DFT results

Formula & Space group & System & Theory & Remark & Result & measured \\
\hline
Li2CaLa3Co3Cu3 & No. 5 & - & DFT-PBEsol & - & E_form 0.06 eV per atom & - \\
La7GaO12 & No. 1 & - & DFT-PBEsol & - & Debye temperature from elastic wave velocities 329.5 K & - \\
ZrAuGe2 & No. 123 & - & DFT-r2SCAN & - & unit-cell parameter a 4.339 angstrom; unit cell dimension c 3.793 angstrom; crystallographic density D_x 10.08 g/cm3; mean nearest-neighbor separation 2.882 angstrom & - \\
CaMg3Se4 & No. 8 & - & DFT-PBEsol & - & hole conductivity effective mass (directional harmonic mean) 0.661 m₀; G_H 7.37 GPa; Young's modulus E in the Hill approximation 20.81 GPa; ω_max(Γ) of the simulation cell 299.3 cm⁻¹; Hill-averaged Poisson ratio 0.411; polycrystalline longitudinal sound velocity 3.926 km s⁻¹ & - \\
ZrTaAu8 & No. 65 & - & DFT-HSE06 & - & density of electronic states g(E) within roughly 0.2 eV on either side of the Fermi level 0.403 states/eV per atom & - \\
ordered PbS0.25Se0.75 & No. 47 & - & DFT-r2SCAN & - & unit-cell parameter a 4.327 angstrom; b 6.146 angstrom; unit cell dimension c 8.659 angstrom; crystallographic density D_x 7.915 g/cm3; mean nearest-neighbor separation 3.044 angstrom & - \\
InS & F-43m & - & rev-vdW-DF2 & - & E_form -0.33 eV per atom & InS (Pnnm): formation enthalpy = -138.1 kJ/mol (298.15 K) \\
WMoSn & I4/mmm & +1% biaxial strain in the (001) plane, other dimensions held & DFT-PBEsol & - & minimum optical phonon frequency ω_min at the Γ point (imaginary modes negative) 61.57 cm⁻¹ & - \\
Sn2TiS2Se4 & P-3m1 & +1.5% biaxial strain in the (0001) plane & HSE06+D3(BJ) & - & computed band gap 0.75 eV & - \\
NiSe6I2 & P-1 & - & r2SCAN+rVV10 & - & volume 27.7 Å3/atom & - \\
InGaS2Se & No. 36 & -2.25% axial strain in the [010] direction & r2SCAN+D3(BJ) & - & unit-cell parameter a 3.862 angstrom; b 19.09 angstrom; unit cell dimension c 6.222 angstrom; crystallographic density D_x 4.743 g/cm3; mean nearest-neighbor separation 2.352 angstrom; d_min(S–first shell) 2.230 angstrom & - \\
PSF3 & No. 31 & - & rVV10 & - & E_form -1.97 eV per atom & - \\
Li3Tl & No. 225 & under biaxial strain of +1% in the (111) plane & PET-OMAD-S (machine-learned potential) & - & volume 18.2 Å3/atom & unstrained Li3Tl (Fm-3m): volume = 18.55 Å³/atom (diffraction) \\
ordered Sc0.5In0.5N & No. 160 & - & DFT-HSE06 & - & computed minimum direct band gap 2.291 eV & - \\
MgAlAsO & Pca21 & - & DFT-r2SCAN & - & hole conductivity effective mass (directional harmonic mean) 0.960 m₀; ω_max(Γ) of the simulation cell 609.5 cm⁻¹ & - \\
Li2HfO3 & No. 65 & - & DFT-HSE06 & without LO-TO splitting & highest-frequency Γ mode without LO–TO splitting 659 cm⁻¹ & - \\